{"formula": "L12-ordered PdFe₃", "xc": "DFT (r2SCAN)", "volume [Å³/atom]": 13.0, "experiment": "volume = 13.91 Å³/atom (diffraction)"}
{"formula": "alpha-CsPbI3", "sg": "Pm-3m", "case": "at 2 GPa", "xc": "DFT-LDA", "volume [Å³/atom]": 42.9, "experiment": "CsPbI3 (Pnma) at ambient pressure: volume = 47.46 Å³/atom (295 K, diffraction)"}
{"formula": "Ga₅CoY", "sg": "P4/mmm, tetragonal", "xc": "DFT-LDA", "volume [Å³/atom]": 16.2}
{"formula": "NbHfC₂", "sg": "P-6m2, hexagonal", "xc": "MACE-MPA-0 (machine-learned potential)", "volume [Å³/atom]": 12.2}
{"formula": "Ti4VCN4", "sg": "Immm", "xc": "MACE-MPA-0 (machine-learned potential)", "volume [Å³/atom]": 9.4}
{"formula": "GeSi₂O₆", "sg": "C2, monoclinic", "case": "-1% uniaxial deformation along [100]", "xc": "DFT (PBE)", "volume [Å³/atom]": 13.6}
{"formula": "Ti₂ZrHfS₈", "sg": "P3m1, trigonal", "case": "+4.5% equibiaxial strain in (0001)", "xc": "PBE+D3(BJ)", "volume [Å³/atom]": 21.3}
{"formula": "Sn₄Si₄C₅Ge₃", "sg": "P3m1, trigonal", "case": "under 6 GPa pressure", "xc": "DFT-LDA", "volume [Å³/atom]": 15.5}
{"formula": "SnGeSi2O8", "sg": "Pm", "case": "-0.75% biaxial strain in the (100) plane", "xc": "DFT (PBEsol)", "volume [Å³/atom]": 9.2}
{"formula": "Sr2RuTiO6", "sg": "P4/mmm", "case": "+0.8% biaxial strain in the (001) plane", "xc": "DFT (PBE)", "volume [Å³/atom]": 12.4}
{"formula": "KAgO", "sg": "F-43m", "xc": "DFT (r2SCAN)", "volume [Å³/atom]": 18.2, "experiment": "KAgO (I-4m2): volume = 22.20 Å³/atom (diffraction)"}
{"formula": "Ni", "case": "spin polarization neglected", "xc": "DFT (PBEsol)", "volume [Å³/atom]": 10.3, "experiment": "Ni (Fm-3m): volume = 10.94 Å³/atom (293 K, diffraction)"}
{"formula": "HfSrO₃", "sg": "Amm2, orthorhombic", "case": "under 10 GPa pressure", "xc": "PET-OMAD-S (machine-learned potential)", "volume [Å³/atom]": 13.0}
{"formula": "Ru₄NbTaTi₂", "sg": "Pmmm, orthorhombic", "xc": "AM05", "volume [Å³/atom]": 14.7}
{"formula": "W3MoSe8", "sg": "Imm2", "xc": "PET-OMat-S+D3(BJ) (machine-learned potential)", "volume [Å³/atom]": 19.9}
{"formula": "Co2NiSi6", "sg": "P-3m1", "xc": "SevenNet-0 (machine-learned potential)", "volume [Å³/atom]": 13.0}
{"formula": "BiCd₂Cl", "sg": "R-3m, rhombohedral", "xc": "PET-OMat-S (machine-learned potential)", "volume [Å³/atom]": 29.4}
{"formula": "rock salt MgS", "xc": "DFT (PBE)", "volume [Å³/atom]": 17.8, "experiment": "volume = 17.61 Å³/atom (diffraction)"}
{"formula": "PdPtMn₂", "sg": "Pmmm, orthorhombic", "xc": "DFT (PBEsol)", "volume [Å³/atom]": 13.9}
{"formula": "AlB₆N₆Sb", "sg": "Fmm2, orthorhombic", "xc": "DFT-LDA", "volume [Å³/atom]": 11.0}
{"formula": "CuCdPdEu", "sg": "F-43m, cubic", "xc": "MACE-MPA-0 (machine-learned potential)", "volume [Å³/atom]": 20.9}
{"formula": "Pt3Al3BC", "sg": "Amm2", "xc": "PET-OMat-S (machine-learned potential)", "volume [Å³/atom]": 15.0}
{"formula": "SnZnN₂", "sg": "R3m, rhombohedral", "case": "-2% equibiaxial strain in (0001)", "xc": "DFT (PBEsol)", "volume [Å³/atom]": 13.2}
{"formula": "CuPt-ordered GaInP₂", "sg": "R3m, rhombohedral", "xc": "PET-OMat-S (machine-learned potential)", "volume [Å³/atom]": 23.6}